First-principles data

formula; symmetry; case; functional; remark; result; experiment
Sn5S2Se3; R-3m; -2% uniaxial strain along [100]; PW91; -; calculated band-gap energy 0.00 eV; -
NiCuIn4; I422; -; MACE-MPA-0 (machine-learned potential); -; "G_Hill 23.83 GPa; modulus of elasticity (Hill average) 64.05 GPa; C11 111.8 GPa; C12 55.16 GPa; C13 49.50 GPa; C33 89.30 GPa"; -
Al6P5As; P-4m2; -; HSE06@PBE; -; calculated band-gap energy 2.12 eV; -
ordered In0.5Ga0.5N; P3m1; under biaxial strain of +2% in the (10-10) plane; DFT (PBEsol); -; "strain energy 9.303 meV per atom; average in-plane stress (tensile positive) 5.610 GPa"; -
fcc elemental iron; -; -; DFT (PBE); "not the ground state; doubtful"; incompressibility 205 GPa; bulk modulus 127 GPa (fcc, zero-pressure term of linear pressure fit, synchrotron X-ray diffraction)
BaTiO3; Amm2; at 6 GPa; DFT (PBEsol); -; mean atomic volume 12.3 Å³/atom; BaTiO3 (Amm2) at ambient pressure: volume 12.87 Å³/atom (diffraction)
copper indium ditelluride (CuInTe2); R-3m; -; DFT (PBEsol); without LO-TO splitting; maximum zone-center phonon frequency (no LO-TO splitting) 134 1/cm; -
ZnSn2O5; Cmcm; -; SevenNet-l3i5 (machine-learned potential); -; mean atomic volume 13.7 Å³/atom; -